Computed values

* Cd2HgS2Se (Imm2): PW91 energy of formation -0.55 eV/atom
* TiGeC2 (P63mc), at 6 GPa: AM05 calculated smallest direct gap 1.257 eV
* ordered In0.75Ga0.25P (P-43m), -2.4% uniaxial strain along [110]: PBE+D3(BJ) calculated smallest direct gap 0.764 eV; vs lab value: In0.75Ga0.25P (P63mc): band gap 1.6 eV (nanostructure, 10 K, photoluminescence assigned to band-to-band emission)
* LiKS (P6_3/mmc): PET-OMAD-S+D3(BJ) (machine-learned potential) elastic constant C44 24.82 GPa, Poisson's ratio (Hill average) 0.204, longitudinal speed of sound in a polycrystal 5.583 km/s, transverse speed of sound in a polycrystal 3.405 km/s, elastic Debye temperature 407.3 K
* CuRuLa2Sb4 (P-4m2), +1% biaxial strain in the (100) plane: DFT-PBE volume 25.7 Å³/atom
* ScLaSi2O7 (C2): revTPSS mean electron mass 1.95 m_e
* Sb4SeTe5, sheet, +0.5% biaxial strain in its plane: PBE0@PBE ionization energy 5.52 eV
* chalcopyrite cadmium germanium diphosphide: DFT (LDA) calculated smallest direct gap 0.637 eV; vs lab value: band gap 1.72 eV (chalcopyrite)
* marcasite-type OsAs2: DFT-PBEsol density 11.16 g/cm³, mean distance to the nearest neighbour 2.442 Å, lattice constant a 5.428 Å, lattice constant b 6.194 Å, lattice constant c 3.010 Å, mean distance from the Os site to its 6 nearest neighbours 2.470 Å; vs lab value: density 11.21 g/cm³ (omeiite), a = 5.406, b = 6.175, c = 2.994 Å (298 K, diffraction, on the paper's own axes)
* InAlSb2 (R3m), on the lattice of InGaSb2: DFT-PBE elastic constant C33 82.39 GPa, elastic constant C44 20.96 GPa, Poisson's ratio (Hill average) 0.261, longitudinal speed of sound in a polycrystal 3.894 km/s, transverse speed of sound in a polycrystal 2.213 km/s, elastic Debye temperature 227.8 K
* 4H-germanium carbide, started as P63mc (form 2): DFT-r2SCAN longitudinal speed of sound in a polycrystal 8.310 km/s, transverse speed of sound in a polycrystal 5.258 km/s, elastic Debye temperature 754.2 K
* WC-type molybdenum monocarbide, at 9 GPa: RPBE density of states within about 0.2 eV of the Fermi level 0.214 states/eV per atom, mean Fermi velocity 5.601 10⁵ m/s
* AgMo3 (Pm-3n): DFT-PBE volume 16.0 Å³/atom
* SnTiSe4 (Pmn2_1): DFT-r2SCAN calculated band gap 0.00 eV
* Mo3W4 (C2/m), +1.5% uniaxial strain along [001], other dimensions held: DFT-PBEsol density of states within about 0.2 eV of the Fermi level 0.536 states/eV per atom, energy relative to the unstrained cell 4.641 meV/atom, uniaxial stress, positive in tension 6.778 GPa
* WAlN2 (P-3m1): DFT-PBEsol energy of formation -0.75 eV/atom
* ZnO, sheet, +0.75% biaxial strain in its plane: PBE+D4+U ionization energy 4.60 eV
* ordered ZnSe0.5Te0.5 (P3m1): DFT-PBE bulk modulus 49 GPa
* tetragonal BaTiO3 (P4mm), +0.75% biaxial strain in the (100) plane: DFT-PBEsol lattice constant c 4.067 Å, density 6.059 g/cm³, mean distance to the nearest neighbour 2.087 Å, shortest distance from O to its first shell of neighbours 1.841 Å, longest distance from O to its first shell of neighbours 1.999 Å, strain normal to the (100) plane -0.491 %; vs lab value: unstrained BaTiO3 (P4mm): density 6.017 g/cm³ (theoretical (fully dense) density); unstrained BaTiO3 (tetragonal perovskite, P4mm): a = 3.98, c = 4.01 Å (298 K)
* rock-salt magnesium sulphide: HSE06@PBE calculated smallest direct gap 4.970 eV
* zinc-blende indium(III) phosphide (F-43m), -1% uniaxial strain along [111]: DFT-PBEsol mean electron mass 0.05 m_e; vs lab value: unstrained InP (F-43m): electron mass 0.079 m_e (band edge)
* Cs2MnSe2 (Ibam): DFT (LDA) (remark: doubtful) hole mass (harmonic mean over directions) 1.479 m_e
* strontium aluminum tantalate (P4/mmm), -0.75% biaxial strain in the (110) plane: DFT-r2SCAN lattice constant a 3.926 Å, lattice constant c 7.754 Å, density 6.658 g/cm³, mean distance to the nearest neighbour 2.075 Å, shortest distance from Ta to its first shell of neighbours 1.953 Å, longest distance from Ta to its first shell of neighbours 1.963 Å
* ZnBeSeTe (P3m1), -1.5% biaxial strain in the (0001) plane: PBE+D3(BJ) energy relative to the unstrained cell 4.900 meV/atom, mean in-plane stress, positive in tension -2.216 GPa